Compound & Space group & Functional & Result & measured \\
\hline
FeCo7 & Fm-3m & r²SCAN & largest atomic moment 2.93 μB; magnetisation 2.06 T; size of the spin polarisation at Fermi level 59 %; lead of parallel spins over the best other order 161 meV per magnetic atom & - \\
Bi2Te3 & C2/m & G0W0 with spin-orbit coupling & calculated band gap 0.19 eV & Bi2Te3 (rhombohedral, R-3m): band gap = 0.14 eV (ceramic, 300 K, FTIR optical absorption) \\